First-principles data

- inverse Heusler Fe₂NiSi: r2SCAN magnetization M 1.36 μ_B/atom [expt.: saturation moment per atom 1.025 μB (inverse Heusler, Hg2CuTi type, SQUID magnetometry)]
- (112̄6)-oriented Rb₃Au₃Zn₄ surface (space group P3̄m1, trigonal): LDA γ_surf 0.55 J/m²
- (102)-oriented CdZn₃Se₄ surface (space group C2, monoclinic): r²SCAN+rVV10 γ_surf 0.52 J/m²
- NbNi2Zn (space group Fm-3m): Meep, on r²SCAN extinction ratio of the wire-grid polariser at a wavelength of 365 nm 42.8 dB, WGP transmission T (λ = 365 nm) 63 %
- LiBiSiS₄ (space group P4/nnc, tetragonal): a learned potential, harmonic, on a structure that the potential relaxed and DFT didn't MLIP-predicted lowest ω_opt(Γ) (< 0 if imaginary) -12 cm-1, highest zone-centre mode wavenumber from an ML force field neglecting LO/TO splitting 541 cm-1, lowest phonon frequency at cell-doubling wavevectors from a machine-learning potential (negative if imaginary) -39 cm-1, wavenumber of the largest imaginary mode from a machine-learned force field (written as negative, 0 if absent) -39 cm-1, phonon ω_max (MLIP) 542 cm-1
- Na₃V₅O₁₄ (space group P1̄, triclinic): r²SCAN+rVV10 magnetization M 0.00 μ_B/atom
- CaAl2O4 (space group Fd-3m): r2SCAN incompressibility 178 GPa
- MgZnSe₂ (space group P4̄m2, tetragonal), temperature: 300: Boltzmann equation in PET-MAD, on a structure that the potential relaxed and DFT didn't off-diagonal share of the lattice thermal conductivity at 300 K in an MLIP-based BTE calculation 0.28 %, 4-phonon scattering normalised by total scattering for heat-transporting modes at 300 K (phonon Boltzmann equation, MLFF) 15.7 %, cutoff MFP giving half of the total lattice thermal conductivity at 300 K by the BTE with a machine-learned force field 119.6 nm, lattice thermal conductivity κa at 300 K (Boltzmann transport, ML potential) 17.95 W m⁻¹ K⁻¹, b-axis lattice thermal conductivity at 300 K (machine-learned interatomic potential, phonon BTE) 17.95 W m⁻¹ K⁻¹, MLIP-based BTE lattice thermal conductivity along c at 300 K 15.79 W m⁻¹ K⁻¹
- YAg₂Zn₂(AsO₄)₃ (space group I4₁/acd, tetragonal), temperature: 300: r2SCAN r2SCAN Boltzmann-transport lattice thermal conductivity κl along the best-conducting direction at 300 K 2.13 W m⁻¹ K⁻¹, lattice contribution to the thermal conductivity at 300 K (directional average, single isotope per element, r2SCAN + BTE) 1.75 W m⁻¹ K⁻¹, Γ_4ph/Γ_total of heat-carrying phonons at 300 K (r2SCAN, BTE) 6.2 %, phonon MFP at 50% of cumulative κL at 300 K from the Boltzmann transport equation with r2SCAN 24.7 nm, κph,a (300 K, r2SCAN BTE) 1.56 W m⁻¹ K⁻¹, lattice thermal conductivity along the b axis at 300 K (BTE, r2SCAN) 1.56 W m⁻¹ K⁻¹
- Bi₃Fe₂GaO₉ (space group Cc, monoclinic): r²SCAN+U calculated band gap Eg 2.61 eV
- Rh2WO6 (space group Pbcn): r²SCAN+U ΔHf -1.51 eV/atom
- ScHf₂ZrC₄ (space group R3̄m, rhombohedral): r2SCAN mass density 8.84 g cm⁻³, energy above the lowest-energy combination of other phases 56 meV atom⁻¹, cohesive energy 7.50 eV/atom, Fermi-level density of states 0.28 per eV per atom
- Nb12Sn2GeSb (space group Fm-3): r2SCAN magnetization M 0.00 μ_B/atom
- Ba₂TiTaO₆ (space group Fm3̄m, cubic): PBEsol ΔHf -3.15 eV/atom
- ScAlO₃ (space group C2/m, monoclinic): r2SCAN ΔHf -3.55 eV/atom
- AgBiP₂Se₆ (space group R3, rhombohedral), start: HSE06: G0W0 from HSE06 (with r²SCAN's spin-orbit coupling added) lowest direct HSE06+G0W0 bandgap with SOC 2.32 eV, difference between the lowest direct and fundamental band gaps (E_dir − Eg) from G₀W₀ on top of HSE06, including SOC 0.11 eV
- NdTiTaO6 (space group C2): r²SCANh volume 12.7 Å³/atom
- MgSi8C8 (space group P-3m1), temperature: 300: Boltzmann equation in PET-MAD, on a structure that the potential relaxed and DFT didn't off-diagonal share of the lattice thermal conductivity at 300 K in an MLIP-based BTE calculation 0.25 %, 4-phonon scattering normalised by total scattering for heat-transporting modes at 300 K (phonon Boltzmann equation, MLFF) 3.1 %, cutoff MFP giving half of the total lattice thermal conductivity at 300 K by the BTE with a machine-learned force field 111.3 nm, lattice thermal conductivity κa at 300 K (Boltzmann transport, ML potential) 137.97 W m⁻¹ K⁻¹, b-axis lattice thermal conductivity at 300 K (machine-learned interatomic potential, phonon BTE) 137.97 W m⁻¹ K⁻¹, MLIP-based BTE lattice thermal conductivity along c at 300 K 55.06 W m⁻¹ K⁻¹
- Gd8Sc8W7TeO48 (space group P1): r2SCAN elastic shear modulus 80 GPa, elastic modulus 206 GPa
- tetragonal ReSi₂: PBEsol volume 13.0 Å³/atom [expt.: volume 12.58 Å³/atom (diffraction)]
- AgFeV₂O₇ (space group P1̄, triclinic): r²SCAN+U magnetization M 0.00 μ_B/atom
- As₂Se (space group C2/m, monoclinic): r2SCAN (remark: only rough, in a semimetal) ratio of the two largest principal plasma energies (smaller/larger) 0.97
- TbScSe₂ (space group C2/m, monoclinic): r2SCAN ΔHf -1.91 eV/atom
- Zn₂SiO₄-II: G0W0 with spin-orbit coupling calculated band gap Eg 5.61 eV [expt.: Zn2SiO4 (willemite, R-3): band gap 5.4 eV]